Formula & Space group & Case & Theory & Remark & Result & expt. \\
\hline
InS4Sb & P2/m, no. 10 & [010] axis strained uniaxially by -1% & MACE-MPA-0+D3(BJ) (machine-learned potential) & doubtful: it relaxed to a cell whose proportions differ from the given one's by over 8% & lowest q = 0 optical phonon frequency ν_opt (minus sign if imaginary) 74.59 cm⁻¹ & - \\
Cu2HgS2Se2Si & Fmm2, no. 42 & - & PET-MAD-S 1.6 (machine-learned potential) & - & bulk modulus B 66 GPa & - \\
intermetallic IrSn2 & Fm-3m, no. 225 & - & SevenNet-0 (machine-learned potential) & without LO-TO splitting & ω_max(Γ) 128 cm⁻¹ & - \\
intermetallic CoPt3 & R-3m, no. 166 & - & LDA & - & net spin moment 0.67 Bohr magnetons per atom & Co0.25Pt0.75 (Pm-3m): saturation moment per atom 0.7 μB \\
zinc-blende ZnSe & F-43m & -2% biaxial strain in the (110) plane & PBEsol & without LO-TO splitting & ω_max(Γ) 220 cm⁻¹ & unstrained ZnSe (zinc blende, F-43m): highest zone-centre phonon 205 cm⁻¹ (powder, 300 K, Raman scattering) \\
SrMgZn2F8 (strontium magnesium zinc fluoride) & Cmmm, no. 65 & (001) biaxial strain, ε = +0.8% & HSE06 & - & calculated direct band gap 7.323 eV & - \\
Ta4CoP & I422 & - & PET-OMat-S (machine-learned potential) & without LO-TO splitting & ω_max(Γ) 380 cm⁻¹ & - \\
CPb4Si3 & P3m1, no. 156 & - & HSE06 & - & elastic stiffness c33 126.7 GPa; elastic stiffness c44 26.41 GPa; Poisson's ratio (Hill) 0.258; polycrystalline longitudinal elastic wave velocity v_l 3.669 km s⁻¹; transverse acoustic velocity v_T in polycrystalline form 2.095 km s⁻¹; Θ_D (elastic) 231.9 K & - \\
Mg2Zr2Cd & I4/mmm & - & HSE06 & without LO-TO splitting & ω_max(Γ) 252 cm⁻¹ & - \\
ZnHgSn2O6 (zinc mercury tin oxide) & R3, no. 146 & in the unit cell of ZnHgPb2O6 & HSE12+SOC & - & calculated direct band gap 1.966 eV & - \\
BaBrNSr & R3m, no. 160 & - & PBEsol & - & conduction-band effective mass 0.64 m₀ & - \\
Hg4MgSe4Te & Imm2, no. 44 & - & PBEsol & - & formation energy from the elements -0.35 eV/atom & - \\
ZrRu2Zn & P4/mmm & - & PBEsol & - & mean density of states in a window of roughly ±0.2 eV centred on E_F 1.133 states/eV per atom; Fermi velocity averaged over the Fermi surface 2.992 10⁵ m/s; Voigt–Reuss–Hill shear modulus 69.87 GPa; Young's modulus E in the Hill approximation 187.8 GPa; elastic stiffness c11 293.9 GPa; elastic stiffness c12 125.2 GPa & - \\
intermetallic Cu5Sn & P2/m, no. 10 & - & r2SCAN & - & atomic volume 13.1 Å³/atom & - \\
Br2Cl4Cs2S & I4/mmm, no. 139 & - & PBEsol & - & atomic volume 30.4 Å³/atom & - \\
GeSiSn2 & R3m, no. 160 & - & PBEsol & - & atomic volume 27.7 Å³/atom & - \\
SrAg2Se2 (strontium silver selenide) & P-3m1, no. 164 & - & HSE06 & - & calculated band gap 1.45 eV & - \\
Br2ILa & Cmc2_1, no. 36 & - & HSE06+D3(BJ) & - & calculated direct band gap 3.569 eV & - \\
intermetallic VRh & Cmmm, no. 65 & +4.5% biaxial strain parallel to (100), zero out-of-plane strain & TM & - & calculated band gap 0.00 eV & - \\
CdGa4Sb4Te & R3m & - & PBEsol & without LO-TO splitting & ω_max(Γ) 216 cm⁻¹ & - \\
MnZn3Te4 (manganese zinc telluride) & P-42m, no. 111 & - & LDA & doubtful: it includes the strain energy of another functional's geometry & formation energy from the elements -0.20 eV/atom & - \\
intermetallic Sc2CuPdAl2 & C2/m, no. 12 & - & PBEsol & - & mean density of states in a window of roughly ±0.2 eV centred on E_F 0.792 states/eV per atom; Voigt–Reuss–Hill shear modulus 63.46 GPa; Young's modulus E in the Hill approximation 160.9 GPa; Poisson's ratio (Hill) 0.268; polycrystalline longitudinal elastic wave velocity v_l 6.141 km s⁻¹; transverse acoustic velocity v_T in polycrystalline form 3.457 km s⁻¹ & - \\
rock-salt gallium nitride & Fm-3m, no. 225 & - & PET-OMat-S (machine-learned potential) & without LO-TO splitting & ω_max(Γ) 207 cm⁻¹ & GaN (F-43m): highest zone-centre phonon 552 cm⁻¹ \\
O11SbScTi4 & Cm, no. 8 & - & PBEsol & - & one-third of the trace of the high-frequency dielectric tensor 6.363; directionally averaged long-wavelength refractive index 2.523 & - \\